ScAlBN3 in P-3m1, No. 164; DFT (PBE); volume 10 Å³/atom
Li2CaSiO4 in I-42m, at 10 GPa; PET-MAD-S 1.6 (machine-learned potential); volume 9 Å³/atom [experimental value: Li2CaSiO4 (I-42m) at ambient pressure: volume 10.33 Å³/atom (diffraction)]
WHfO4 in Cmmm, No. 65; MACE-MPA-0 (machine-learned potential) (remark: doubtful: it relaxed to a cell whose proportions differ from the given one's by over 8%); volume 13 Å³/atom
LiC in I4_1/acd, No. 142; PET-OMat-S (machine-learned potential); volume 12 Å³/atom [experimental value: LiC (Immm): volume 11.99 Å³/atom (diffraction)]